- perovskite RbCaH3, +2.4% (001) biaxial strain: PBEsol (remark: doubtful) hole mass (harmonic mean over directions) 1.454 m_e
- cubic CsNa2Sb (Fm-3m): PBEsol hole mass (harmonic mean over directions) 0.201 m_e, shear modulus (Hill average) 9.77 GPa, Young's modulus (Hill average) 25.07 GPa, elastic constant C11 38.82 GPa, elastic constant C12 9.44 GPa
- tetragonal Zr3GeO8 (I-42m), P = 3 GPa: r2SCAN hole mass (harmonic mean over directions) 1.969 m_e
- Al7P6Sb (Cm): TASK hole mass (harmonic mean over directions) 0.366 m_e
- orthorhombic K2MnS2 (Ibam), +1.5% strain along the [100] axis, no transverse cell relaxation: r2SCAN hole mass (harmonic mean over directions) 1.145 m_e, largest spin moment on one atom 4.348 μB, energy relative to the unstrained cell 0.587 meV/atom, uniaxial stress, positive in tension 0.533 GPa [experiment: unstrained K2MnS2 (orthorhombic K2MnS2 type, Ibam): ordered moment 2.279 μB (single crystal, for Mn, 4 K, single-crystal neutron diffraction)]
- orthorhombic Cs2PbTe2 (Ibam): HSE06 (remark: doubtful) hole mass (harmonic mean over directions) 5.162 m_e
- cubic Pb2ScBiO6 (Fm-3m): AK13 (remark: doubtful) hole mass (harmonic mean over directions) 1.805 m_e
- trigonal CrCdO6I (P-31c): r2SCAN (remark: doubtful) hole mass (harmonic mean over directions) 3.953 m_e
- C22H14N2 (P21/c): r2SCAN+rVV10 (remark: doubtful) hole mass (harmonic mean over directions) 2.600 m_e
- rhombohedral H6VO3F3 (R3m), P = 6 GPa: PBEsol (remark: doubtful: the gap is so narrow that the bands may be inverted) hole mass (harmonic mean over directions) 5.193 m_e
- rhombohedral MgCd4S3Se2 (R3m): PBEsol hole mass (harmonic mean over directions) 0.290 m_e
- orthorhombic C4H6I2N2Zn (Cmcm), P = 2 GPa: r2SCAN+D3(BJ) (remark: doubtful) hole mass (harmonic mean over directions) 0.871 m_e
- K2MnCl4Br2 (I4/mmm): PBEsol (remark: doubtful) hole mass (harmonic mean over directions) 1.171 m_e
- tetragonal BaSr2MgP2O (I4mm): r2SCAN hole mass (harmonic mean over directions) 0.496 m_e
- CdF2 (Pnma), +2% biaxial strain in the (010) plane: BLYP (remark: doubtful) hole mass (harmonic mean over directions) 6.055 m_e
- rhombohedral CuNbO3 (R-3): r2SCAN (remark: doubtful) hole mass (harmonic mean over directions) 4.703 m_e
- trigonal SrPb2As2 (P-3m1): r2SCAN hole mass (harmonic mean over directions) 0.273 m_e, shear modulus (Hill average) 6.34 GPa, Young's modulus (Hill average) 18.06 GPa, elastic constant C11 56.06 GPa, elastic constant C12 52.73 GPa
- trigonal Na2SrSe2 (P-3m1), -1% (11-20) biaxial strain: mTASK hole mass (harmonic mean over directions) 1.828 m_e
- monoclinic Al2SSe2 (Cc), ε_[001] = -1%, uniaxial: r2SCAN hole mass (harmonic mean over directions) 1.471 m_e, energy relative to the unstrained cell 0.595 meV/atom, uniaxial stress, positive in tension -0.755 GPa
- rhombohedral Ca3TeO6 (R-3): TASK hole mass (harmonic mean over directions) 2.186 m_e
- rhombohedral Sc6MoO12 (R-3): MS1 (remark: doubtful) hole mass (harmonic mean over directions) 1.131 m_e
- triclinic C10H6I2N2O4 (P-1): rVV10 (remark: doubtful) hole mass (harmonic mean over directions) 3.486 m_e
- N (P63/mmc), +2% biaxial strain in the (0001) plane: GLLB-SC (remark: doubtful) hole mass (harmonic mean over directions) 3.348 m_e
- tetragonal XeF2 (I4/mmm), ε_[001] = +0.75%, uniaxial: rVV10 hole mass (harmonic mean over directions) 1.406 m_e, energy relative to the unstrained cell 0.173 meV/atom, uniaxial stress, positive in tension 0.342 GPa
- tetragonal Li2BeSnSe4 (I-4), P = 0.5 GPa: r2SCAN hole mass (harmonic mean over directions) 0.540 m_e
- InGaAl2N4 (C2/m): HSE06 (remark: doubtful) hole mass (harmonic mean over directions) 0.860 m_e
- rhombohedral Cd6HgS7 (R3m): PBEsol hole mass (harmonic mean over directions) 0.264 m_e
- triclinic C7H11NO5 (P-1), ε_[010] = +2%, uniaxial: r2SCAN (remark: doubtful) hole mass (harmonic mean over directions) 7.529 m_e
- triclinic PbHgZn2Te2Se2 (P1): r2SCAN (remark: doubtful) hole mass (harmonic mean over directions) 0.681 m_e
- monoclinic Li2ZnSiSe2Te2 (C2): PBEsol hole mass (harmonic mean over directions) 0.952 m_e, shear modulus (Hill average) 13.74 GPa, Young's modulus (Hill average) 36.58 GPa, Poisson's ratio (Hill average) 0.331, longitudinal speed of sound in a polycrystal 3.546 km/s
- α-PbO, +2.25% shear, axes [100] and [001]: optB86b-vdW hole mass (harmonic mean over directions) 2.855 m_e, energy relative to the unstrained cell 0.623 meV/atom, shear stress 0.443 GPa
- tetragonal Pb2HgS2Te (I-4m2): r2SCAN hole mass (harmonic mean over directions) 0.561 m_e